First-principles data

Crystal; Symmetry; System; Method; Remark; Volume [Å³/atom]; experimental value
Ni8Cd; I4/mmm, #139; -; HSE06; -; 12.2; -
WSTe; F-43m, #216; -; mBEEF; -; 22.4; -
ZrSeTe; C2/m, #12; +0.8% uniaxial strain parallel to [010]; r²SCAN+D3(BJ); -; 28.6; -
HgBe7S6Se2; P3m1, #156; -; PBEsol+U; -; 16.0; -
Hf2B3C; Imm2, #44; -1% uniaxial strain parallel to [010]; PBEsol; -; 9.4; -
ordered Cd0.2Zn0.8Se0.8Te0.2; R3m, #160; -; Stillinger-Weber (force field); -; 24.8; -
VWS3Se; P3m1, #156; at 8 gigapascals; rVV10; -; 16.9; -
TiW2Mo4Al; R3m; +2% uniaxial strain along [0001]; PET-OMat-S (machine-learned potential); -; 15.8; -
Se; C2/c, #15; -; rev-vdW-DF2; -; 28.5; Se (P21/c): volume 30.13 Å³/atom (diffraction)
MgB2SiN4; I-42m, #121; -; r2SCAN; -; 8.1; -
HgPt5Pd2; I4/mmm, #139; -; SOGGA11; -; 15.7; -
ordered Tl2Cd0.5Hg0.5SiSe4; P-42m, #111; -; PET-OMat-S (machine-learned potential); -; 28.7; -
SbS; P-3m1, #164; -; r²SCAN+D3(BJ); -; 25.5; -
Ni4RhAl5; P4/mmm, #123; -; r2SCAN; -; 12.0; -
Sr2CrNbO6; Fm-3m; spins alternating (111) planes; PBEsol; -; 12.0; -
C26H8I2F14N2O4; P-1, #2; -; r²SCAN+D3(BJ); -; 11.7; -
Sc3Ga2Al3P8; Cmm2, #35; +0.8% equibiaxial strain in (001); r2SCAN; -; 22.6; -
MgNi2Cl6; C2/m, #12; -; rVV10; -; 20.8; -
Ti3Ru3IrPt2Sn3; Imm2, #44; -; PBEsol; -; 15.5; -
GdOH; R-3m, #166; -1.5% equibiaxial strain in (0001); PBEsol; -; 12.7; -
SrNi2Sb2; I4/mmm, #139; -; r2SCAN; -; 21.3; -
Ti5Pb; Cmmm, #65; -; SOGGA11; -; 19.1; -
Ti4GaC3; P6_3/mmc, #194; -1% equibiaxial strain in (0001); r2SCAN; -; 11.8; -
KCu2AsO4; I222, #23; -; rMS-RPBEl; doubtful: it relaxed to a cell whose proportions differ from the given one's by over 8%; 16.7; -